Computed values

formula	symmetry	system	functional	remark	result	measured
Ga₂Al₄P₃As₃	#8	-	DFT (PBEsol)	-	computed E_g (direct) 1.365 eV	-
C4H10Se	P1	+1.5% biaxial strain in the (010) plane, other dimensions held	HSE06+D3	-	computed E_g (direct) 4.867 eV; hole effective mass m_h* harmonically averaged over directions 4.227 m_0; energy relative to the unstrained structure -0.032 meV/atom; average in-plane normal stress (+ tensile, − compressive) 0.310 GPa	-
HfO₂	#31	+1.12% shear, axes [100] and [010]	HSE06 hybrid DFT	-	computed E_g (direct) 5.824 eV; energy relative to the unstrained structure 0.402 meV/atom; shear stress 1.031 GPa	unstrained HfO2 (monoclinic, P21/c): smallest direct gap = 5.61 eV (powder, 300 K, diffuse reflectance)
In3Al4As4P3	R3m	-	HSE06 hybrid DFT	-	computed E_g (direct) 1.496 eV	-
Sr3Sc2O6	I4/mmm	+4.5% shear strain between [100] and [001]	EV93	-	computed E_g (direct) 3.100 eV	-
β-SrGeP₂O₈	-	-	DD-r2SCANH	-	computed E_g (direct) 8.804 eV; median of the optical transition energies 16.92 eV	-
C4H6O2	P21/c	at 3 GPa	GW (G0W0 from PBE)	-	computed E_g (direct) 8.258 eV	-
Hg₃Zn₃Se₄Te₂	#156	-4.5% [0001] uniaxial strain	SCAN+rVV10	doubtful: the gap is so narrow that the bands may be crossed or inverted	computed E_g (direct) 0.095 eV	-
InB₃N₂P₂	#25	(010) biaxial strain, ε = +3%	DFT-LDA	doubtful: the gap is so narrow that the bands may be crossed or inverted	computed E_g (direct) 0.339 eV	-
SrPbTe2	P4/mmm	-	QSGW	-	computed E_g (direct) 1.797 eV	-
In₂Si₂O₇	#12	under an applied pressure of 10 GPa	evGW0@r2SCAN	-	computed E_g (direct) 6.063 eV; median of the optical transition energies 14.50 eV	-
YCoZn4	F-43m	-	HSE06 hybrid DFT	-	computed E_g (direct) 0.863 eV; median of the optical transition energies 2.017 eV	-
Rb₂NaNF₆	#225	in the unit cell of Cs₂NaNF₆	evGW0@r2SCAN	-	computed E_g (direct) 6.167 eV	-
CsLaSn₂O₆	#123	-	rSCAN	-	computed E_g (direct) 2.032 eV	-
C₅H₄P₂O₃Se₂	#2	-	GW (G0W0 from r2SCAN)	-	computed E_g (direct) 3.741 eV	-
C₂N₄O₄Te₃	#15	-	HSE06+D3(BJ)	-	computed E_g (direct) 1.161 eV	-
TiSiO₄	#65	-	QSGW	-	computed E_g (direct) 3.961 eV	-
As₂S₃	#2	[010] axis strained by +1.5%, remaining dimensions unchanged	rev-vdW-DF2	-	computed E_g (direct) 1.849 eV	unstrained As2S3 (phase not stated): smallest direct gap = 2.8 eV (single crystal, absorption)
As₂SeO₆	#68	-	HSE06 hybrid DFT	-	computed E_g (direct) 2.601 eV; median of the optical transition energies 6.481 eV	-
RbICl6	R-3m	-	DFT (PBEsol)	-	computed E_g (direct) 1.885 eV	-
C6H5N3OS	P21	at 4 GPa	ωB97X	-	computed E_g (direct) 8.193 eV	-
Ti₄Se₅S₃	#6	in the unit cell of Hf₄Se₅S₃	rev-vdW-DF2	-	computed E_g (direct) 0.252 eV	-
Na₃GaI₄	#139	[110] axis strained by +3%, remaining dimensions unchanged	AM05	-	computed E_g (direct) 2.210 eV	-
TeO2	Fdd2	-	HSE06 hybrid DFT	-	computed E_g (direct) 5.061 eV	TeO2 (alpha-TeO2 (paratellurite), P41212): smallest direct gap = 3.79 eV (powder, diffuse reflectance spectroscopy)